Calculated properties

Crystal  Space group  Theory  Second-order elastic constant C33 [GPa]  Second-order elastic constant C44 [GPa]  Second-order elastic constant C66 [GPa]  observed
cubic Hf₃N₄  -  DFT-LDA  501  157  157  -
corundum-type Ti₂O₃  R-3c, no. 167  optB88-vdW  311  96.7  88.7  -
B2 CuZn  -  BLYP  93.6  59.3  59.3  C44 82.4 GPa (experiment)
scheelite-type PbWO4  I41/a  vdW-DF2  86.9  24.7  35.2  -
skutterudite CoP₃  -  BLYP  274  104  104  -
Os  P6₃/mmc, no. 194  MS2  920  285  284  C33 819.9 GPa (single crystal, 300 K), C44 259.2 GPa (single crystal, 300 K), C66 268 GPa (single crystal)
δ-AlO(OH)  Pmn2₁, no. 31  MS2  334  149  121  -
chalcopyrite CdSnAs₂  I-42d, no. 122  DFT-LDA  80.2  35.3  35.2  -
Ta4AlC3  P63/mmc  HSEsol  472  157  184  -
NaOsO₃  Pnma, no. 62  BLYP  245  65.9  68.6  -
δ-WC  -  PBE+D3  981  318  244  C33 972 GPa (single crystal), C44 328 GPa (single crystal)
rock-salt CrN  -  B3LYP  568  173  173  -
alpha-CuInSe₂  -  r2SCAN meta-GGA  80.5  33.4  33.0  -
rock-salt LiCl  Fm-3m  DFT-LDA  76.4  28.2  28.2  C44 24.6 GPa (rock-salt, single crystal, 298 K)
Ti₂InC  P6₃/mmc, no. 194  rev-vdW-DF2  254  89.2  111  -
fluorite-type AuIn₂  -  PBE0  83.4  25.0  25.0  -